Computed values

[r²SCAN ΔSCF on r²SCAN+rVV10 geometries] Ru(0001) with one fcc-bound H atom per top-layer Ru atom, P atom (bonded to 3 H, and to Ru of the surface) of intact adsorbed PH3, adsorption density 0.99 nm⁻² (remark: not checked against measurements): P 2p3/2 chemical shift from phosphorus bonded to 3 H in the free PH3 molecule, vacuum-referenced by adding the adsorbate-free surface's work function = -0.93 eV, P 2p3/2 BE shift due to initial-state effects, relative to P with bonds to 3 H in PH3 vapor, with the adsorbate-free surface's WF added = 2.30 eV, core-hole screening part of ΔEB(P 2p3/2) relative to P coordinated by 3 H in PH3(g), with the adsorbate-free work function Φ added = -3.23 eV
[HISS] vacant N site close to the coherent, pseudomorphic Al0.5Ga0.5N/GaN(0001) interface, 1.0 Å deep in Al0.5Ga0.5N, from interface 1 (Ga-polar (0001) GaN against Al0.5Ga0.5N), coordinated by 1 Al and 3 Ga (remark: one site in one model; the same calculation in HSE06 missed its lab check): ε(+3/+1) − E_VBM, GaN = 0.91 eV, ε(+1/0) − E_VBM, GaN = 3.68 eV, ε(0/-1) − E_VBM, GaN = 3.84 eV
[r²SCAN+rVV10] fluorosilicate glass (SiOF) with 7% F (modelled as Si36F8O68), reaction Si-O + HF → Si-F + H-O of one molecule with one Si-O bond, at one 1.62 Å bond picked for a low transition state, with the attacked Si bonded to 1 F and 3 O, and the leaving O to 2 Si at an angle of 122° to the bond (remark: barely checked against measurements; the glass is a bond-switching model; probably about 0.2 eV too low, to judge by coupled cluster on molecules; the attacked bond doesn't fully break): energy of the transition state with respect to the separated reactants (free molecule and glass) = 0.57 eV, barrier to reaction from the molecule's energetically most favourable state beside the bond = 1.01 eV
[r2SCAN] non-crystalline InGaZnO4 formed by cooling at 270 kelvin per picosecond, O atom (bonded to 2 In, 1 Ga and 1 Zn; to 2 In and 1 Ga without the defect; 3.28 Å from the defect) at an O vacancy holding two H (charge +2; as one H on metal and a hydroxyl; the missing O was bonded to 3 Zn; nearest metals Zn at 1.8 Å, Zn at 2.2 Å, Zn at 2.5 Å, Zn at 3.2 Å and In at 3.7 Å) (remark: such values missed their lab check; a learned potential made the glass): ¹⁷O NMR quadrupolar coupling parameter C_Q = 3.07 MHz, electric field gradient asymmetry parameter = 0.80
[r²SCAN on r²SCAN+rVV10 geometries] amorphous Si3N4 with areal densities of 4.3 × 10¹⁴ NH2/cm² and 4.3 × 10¹⁴ NH/cm², surface Si atom (bonded to 3 N, and to O of the adsorbate; 2.2 Å below the adsorbate-free surface's top heavy atom) beside reacted butanal (inserted into a surface Si-N bond), adsorption density 0.86 nm⁻² (remark: one small patch, and a learned potential made the glass; the surface is metastable, as it has a lower form; other products may be lower): ground-state QTAIM charge of Si = 3.10 e, Si Bader charge (core-hole state, incl. hole charge) = 3.13 e
[r²SCAN+rVV10] a free-standing (100) film of 5 cation layers cut from body-centred tetragonal (P42/mnm) GaN, indexed on a 5.5 × 5.5 × 3.2 Å cell, bare (remark: not checked against measurements): interlayer spacing between cation layers 1 and 2 (numbered from the surface, averaged over both faces) = 2.617 Å, interlayer spacing between cation layers 2 and 3 (numbered from the surface, averaged over both faces) = 2.706 Å
[transition-state theory on r²SCAN+rVV10] amorphous SiO2 with 4.1 OH per nm², isopropoxodimethylaluminium adsorbed on a full inhibitor layer of bis(dimethylamino)dimethylsilane (bound by SiMe2(NMe2)2 + H* → SiC4H12N* + C2H7N; 2.1 per nm²), 1.45 nm² cell, gas at 10 Pa (remark: not checked against measurements; one patch of a glass that a learned potential made; the slab has a lower form; with estimated vibrations): common logarithm of the fraction of sites occupied by the intact molecule at equilibrium at 250 °C, disregarding reactions = -3.4
[r2SCAN] intermetallic Al2CuMg in Cmcm: unit-cell parameter a = 3.980 Å, unit-cell edge length b = 9.2258 Å, cell parameter along the c axis = 7.0678 Å; vs experiment: a = 4.012, b = 9.265, c = 7.124 Å (diffraction, on the paper's own axes)
[B2GP-PLYP-D3(BJ)//ωB97X-D3(BJ)] gas-phase dissociative ionization e⁻ + BCpCl2 → BCpCl + Cl⁺ + 2 e⁻ (remark: not checked against measurements): reaction threshold energy from thermochemistry at 0 K = 17.92 eV
[r²SCAN+rVV10//rev-vdW-DF2] BHF2 adsorbed on the Ir (211) facet (remark: the same calculation in rev-vdW-DF2 missed its lab check; some starts fell apart, so it may be short-lived): ΔE_ads (negative for stable adsorption) = -0.34 eV, reaction energy to form it from the gases HF, BH3 and H2 = -3.35 eV
[transition-state theory on optB88-vdW//r²SCAN+rVV10] OH-terminated a-WO3 (4.1 OH/nm²) as a model for tungsten native oxide, reaction Hf(NMe2)4 → HfC8H24N4(H2)* (in which the surface's O-H bond parts, with what it took from the surface in brackets; Hf(NMe2)4 = tetrakis(dimethylamido)hafnium) at a full inhibitor layer of acetic acid (bound by AcOH + OH* → C2H3O2* + H2O; 3.4 per nm²), less one molecule per cell,, supercell area 1.46 nm², p_gas = 10 Pa (remark: not checked against measurements; one patch of a glass that a learned potential made; with estimated vibrations): log₁₀ of the net reaction rate per surface site (s⁻¹) at 150 °C, side reactions ignored = 3.9, log₁₀ of the net reaction rate per surface site (s⁻¹) at 250 °C, side reactions ignored = 3.1, log₁₀ of the net reaction rate per surface site (s⁻¹) at 350 °C, side reactions ignored = 1.8
[one-shot HSE06 on r²SCAN+rVV10 orbitals and geometries] Pca2_1 ZrO2 (100) slab in vacuum (8 cation layers), top and bottom surfaces each with 2 adsorbed H2O per 26 Å² cell, polar direction c (remark: not checked against measurements; sensitive to the arrangement of H; the k-mesh can miss a band edge): EA (bulk band edge, mean of both faces) = 1.44 eV
[rev-vdW-DF2] P in place of one Co atom 1.9 Å below the ferromagnetic Co(0001) surface (remark: this method missed its lab check on pure metals): incorporation energy of P in place of Co (P supplied by gaseous PH3 minus 3/2 H2, removed atom added to the ferromagnetic Co crystal) = -0.69 eV, ΔE_seg (this site minus the equivalent site at 4.0 Å depth) = 0.19 eV
[HSE06 ΔSCF] Si4O5N2 film on the Si(001) substrate, mean line of the regular N atoms inside the amorphous Si4O5N2 in a stack (remark: one small model of the interface): N 1s binding energy relative to the Si valence band maximum, calibrated to one experimental peak = 397.67 eV
[transition-state theory on optB88-vdW//r²SCAN+rVV10] Si(100) (2×1) reconstructed surface with every dimer atom capped by one H, bis(2,4-dimethylpentadienyl)ruthenium adsorbed, cell footprint 1.18 nm² (remark: not checked against measurements; crowded by its periodic images): Arrhenius desorption activation energy of the intact molecule at 250 °C = 0.70 eV, log10 of the molecular desorption rate constant in s⁻¹ at 150 °C = 9.1, log10 of the molecular desorption rate constant in s⁻¹ at 250 °C = 10.7, log10 of the molecular desorption rate constant in s⁻¹ at 350 °C = 11.8, log10 of the molecular desorption rate constant in s⁻¹ at 450 °C = 12.5
[r²SCAN-D4//ωB97X-D3(BJ)] gas-phase DEA channel P(NH2) + e⁻ → P⁻ + NH2 (remark: not checked against measurements; a ground state's spin is unsure): reaction threshold energy from thermochemistry at 0 K = 2.34 eV